Simulation summary

- RbBa2P5O15 (space group Pc): LDA cell volume per atom 14.2 Å³/atom [measured: volume = 14.94 Å³/atom (173 K, diffraction)]
- Li2WO3(TeO3) (space group P21/c): r2SCAN cell volume per atom 12.2 Å³/atom [measured: volume = 12.21 Å³/atom (293 K, diffraction)]
- Au2HfAl (space group Fm-3m): rev-vdW-DF2 cell volume per atom 17.8 Å³/atom
- CaCuP2O7 (space group P21/c): r2SCAN+rVV10 cell volume per atom 11.6 Å³/atom [measured: volume = 11.77 Å³/atom (diffraction)]
- Pd2Al (space group Pnma): PBEsol cell volume per atom 14.1 Å³/atom
- Ni2MnIn (space group Fm-3m): r2SCAN0 cell volume per atom 14.1 Å³/atom [measured: volume = 14.01 Å³/atom (diffraction)]
- zinc-blende CdS (space group F-43m): revPBE+D3 cell volume per atom 24.8 Å³/atom [measured: volume = 24.81 Å³/atom (diffraction)]
- SrCrO4 (space group P21/c): HSE06 cell volume per atom 14.5 Å³/atom [measured: volume = 14.26 Å³/atom (diffraction)]
- α-VIr (space group Cmmm): MS2 cell volume per atom 13.5 Å³/atom [measured: volume = 13.67 Å³/atom (diffraction)]
- RbSb (space group P212121): revPBE cell volume per atom 47.8 Å³/atom [measured: volume = 42.17 Å³/atom (diffraction)]
- LiZnN (lithium zinc nitride) (space group F-43m): revPBE cell volume per atom 10.2 Å³/atom [measured: volume = 9.67 Å³/atom (diffraction)]
- H3PO4 (orthophosphoric acid) (space group P21/c): PBE cell volume per atom 11.5 Å³/atom [measured: volume = 10.02 Å³/atom (diffraction)]
- FeTe2O5Br (space group P21/c): PBE+D3 (remark: D3 may have made this false) cell volume per atom 16.8 Å³/atom [measured: volume = 16.67 Å³/atom (291 K, diffraction)]
- KBO2 (potassium metaborate) (space group R-3c): PBE cell volume per atom 15.0 Å³/atom [measured: volume = 14.37 Å³/atom (diffraction)]
- B1 rubidium iodide: AM05 cell volume per atom 51.7 Å³/atom [measured: volume = 49.21 Å³/atom (diffraction)]
- dolerophanite (copper(II) oxysulfate): HSEsol cell volume per atom 11.7 Å³/atom [measured: volume = 11.94 Å³/atom (diffraction)]